| crystal | space group | system | experiment | theory | remark | result |
|---|---|---|---|---|---|---|
| Cu₃Pt | P4/nmm | - | Cu3Pt (Pm-3m): formation enthalpy = -43.19 kJ/mol (powder, direct synthesis calorimetry) | PET-MAD-S 1.6 (machine-learned potential) | - | formation energy per atom -0.03 eV/atom |
| CoFe₃Mn | I4mm | - | - | PBEsol | - | volume per atom 10.9 Å3/atom |
| AuFr₄Br₃ | Cmmm | - | - | HSE06 | - | formation energy per atom -1.46 eV/atom |
| AlCo₄Mn₂Ge | P4/mmm | +3% uniaxial strain along [001] | - | r²SCAN | - | mean density of states in a window of roughly ±0.2 eV centred on EF 0.468 states/eV per atom; near-EF spin polarization 54.37 %; maximum site-projected spin moment 3.122 μB; elastic strain energy 5.772 meV per atom; σ (uniaxial, tension positive) 5.297 GPa |
| Co₂Ir | Fd3̄m | - | - | MACE-MPA-0 (machine-learned potential) | - | bulk modulus B0 262 GPa |
| Ga₂Ni₃Mn | P3̄m1 | spins 120° spiral | - | AM05 | doubtful | energy difference ΔE with respect to the FM-initialised solution 6.732 meV per Mn atom |
| TlMoOF₂ | P4/mmm | P4/mmm order | - | PET-OMat-S (machine-learned potential) | doubtful: it relaxed to a cell whose proportions differ from the given one's by over 8% | volume per atom 15.9 Å3/atom |
| Nb₂S₃Te | - | two-dimensional crystal, +0.8% uniaxial strain along a shortest lattice vector | - | HSE06 | - | mean density of states in a window of roughly ±0.2 eV centred on EF 0.393 states/eV per atom; elastic strain energy 0.401 meV per atom; uniaxial membrane stress (negative in compression) 0.662 N/m |
| Ni₃PtFe₂ | P4/mmm | - | - | PBEsol | without LO-TO splitting | maximum zone-center phonon frequency (no LO-TO splitting) 287 cm⁻¹ |
| In₅N₂As₂Sb | R3m | +1% uniaxial strain along [0001] | - | SOGGA | - | elastic strain energy 0.701 meV per atom; σ (uniaxial, tension positive) 1.020 GPa |
| CrMn₂Te₆ | C2/m | - | - | rev-vdW-DF2 | - | mean density of states in a window of roughly ±0.2 eV centred on EF 0.470 states/eV per atom; near-EF spin polarization 18.76 %; maximum site-projected spin moment 3.042 μB |
| Ge₂Si₇C | Imm2 | +1.5% shear strain between [010] and [100] | - | vdW-DF2 | - | elastic strain energy 0.716 meV per atom; σ_shear 0.770 GPa |
| AlCuOSe | P4/nmm | - | - | HSE06 | - | mean density of states in a window of roughly ±0.2 eV centred on EF 0.104 states/eV per atom |
| BiBa₂I | R3̄m | - | - | PET-OMAD-S (machine-learned potential) | - | Voigt–Reuss–Hill shear modulus 10.95 GPa; Young's modulus E in the Hill approximation 27.60 GPa; C11 37.99 GPa; C12 12.90 GPa; C13 13.12 GPa; C33 23.26 GPa |
| Ti2Co3Ni2Al3 | P4mm | - | - | WC | - | mean density of states in a window of roughly ±0.2 eV centred on EF 0.793 states/eV per atom; maximum site-projected spin moment 0.000 μB |
| Au₂InSb | P2₁/m | - | - | r²SCAN | - | volume per atom 22.0 Å3/atom |
| MgB₄ (magnesium tetraboride) | Pnma | +1.2% biaxial strain in the (001) plane | unstrained MgB4 (Pnma): volume = 9.04 Å³/atom (diffraction) | HSE06 | - | volume per atom 9.0 Å3/atom |
| AlZr₄N₅ | R3̄m | - | - | r²SCAN | - | mean density of states in a window of roughly ±0.2 eV centred on EF 0.222 states/eV per atom |
| ZnIr₂Mn | P4/mmm | - | - | MACE-MPA-0 (machine-learned potential) | not the ground state | formation energy per atom -0.18 eV/atom |
| SnSrN₂O₈ | C2/m | - | - | HSE06 | - | electron band mass 0.69 m0 |
| Nb₂HfTi₃GeSi₂ | Amm2 | - | - | LDA | - | calculated band gap Eg 0.00 eV |
| Pb₃MgSr₂ | Cm | - | - | LDA | - | volume per atom 30.5 Å3/atom |
| Ag2BiSbSe4 | Cmme | - | - | r²SCAN | - | volume per atom 24.4 Å3/atom |
| TaHfC2 | C2/m | - | - | r²SCAN | - | calculated band gap Eg 0.00 eV |
| Zn2HfSiO6 | R3 | - | - | PBEsol | - | harmonic average of the effective mass of holes over crystal directions 2.962 m0; Voigt–Reuss–Hill shear modulus 105.9 GPa; Young's modulus E in the Hill approximation 273.8 GPa; C11 413.1 GPa; C12 175.5 GPa |
| Ni₁₀RhCo | I4/mmm | +0.75% shear strain between [001] and [110] | - | r²SCAN | - | mean density of states in a window of roughly ±0.4 eV centred on EF 1.067 states/eV per atom; near-EF spin polarization -74.11 %; maximum site-projected spin moment 2.117 μB; elastic strain energy 0.284 meV per atom; σ_shear 1.103 GPa |
| BI₃ (boron iodide) | P6₃/m | - | a = 7.086 Å (BCl3 type), density = 3.96 g/cm³ (298 K) | HSE06+D3 | - | lattice parameter a 7.241 Å; density 3.719 g/cm^3; mean nearest-neighbor separation 2.112 Å; shortest I nearest-neighbour distance 2.112 Å; first-shell I bond distance (max.) 2.112 Å |
| SbAsTe₃ | C2/m | - | - | r²SCAN+D3(BJ) | doubtful: the gap is so narrow that the bands may be crossed or inverted | calculated band gap Eg 0.12 eV |
| K3BP2 | C2/c | - | - | PBEsol | doubtful | electron band mass 0.74 m0 |
| MgAgAlSe3 | Cm | -3% uniaxial strain along [010] | - | HSE06 | - | volume per atom 25.0 Å3/atom |
| Zr₃STe₅ | P3m1 | - | - | HSE06+D3(BJ) | - | mean density of states in a window of roughly ±0.2 eV centred on EF 0.154 states/eV per atom |
| ZnHg₂PbSe₄ | R3m | on the lattice of PbHg2ZnS4 | - | HSE06 | - | calculated band gap Eg 1.27 eV |